DFT results

crystal & symmetry & case & lab value & functional & remark & result \\
\hline
bcc indium & - & - & In (I4/mmm): band gap 0 eV (a metal, no gap) & r²SCAN+rVV10 & - & theoretical energy band gap 0.00 eV \\
NbTaTi$_{2}$Si$_{4}$ & #25 & - & - & PBEsol & - & E$_{f}$ -0.49 eV/atom \\
Cs$_{2}$RbI$_{3}$ & #139 & ε = +3% along [001], all other strain components zero & - & HSE06@PBE & - & theoretical smallest direct gap 4.787 eV \\
hexagonal close-packed thulium & - & -1% axial strain in the [11$\bar{2}$0] direction & unstrained Tm (P63/mmc): volume 30.10 Å³/atom (diffraction) & PET-OMat-S (machine-learned potential) & - & atomic volume 30.3 A^3/atom \\
Hg4SSeTe2 & P3m1 & - & - & r²SCAN & - & atomic volume 31.7 A^3/atom \\
CdIn$_{2}$Se$_{2}$Te$_{2}$ & #5 & - & - & PBE & without LO-TO splitting & highest-frequency Γ mode without LO–TO splitting 188 1/cm \\
Sr$_{2}$LaVO$_{6}$ & #87 & - & - & r²SCAN & - & magnetic moment 0.00 μB/atom \\
FeS2 & Pnnm & on the lattice of FeSe2 & - & r²SCAN & doubtful & theoretical smallest direct gap 1.270 eV \\
Pb$_{2}$SSe & - & two-dimensional crystal & - & PBEsol & doubtful & average in-plane Young's modulus of the sheet 44.79 N/m \\
β-PtTi & - & - & - & rSCAN & - & average Fermi velocity 4.067 10⁵ m/s \\
calcite-type nickel(II) carbonate & - & +2% axial strain in the [11$\bar{2}$0] direction & NiCO3 (R-3c): ordered moment 1.9 μB (for Ni, at 4.5 K, by neutron diffraction, on a powder) & revTPSS & - & maximum spin magnetic moment on a single atom 1.608 μB \\
Ba3Sn2As4 & P21/c & +1.2% uniaxial strain along [001] & unstrained Ba3Sn2As4 (P21/c): volume 32.65 Å³/atom (diffraction) & LDA & - & atomic volume 31.7 A^3/atom \\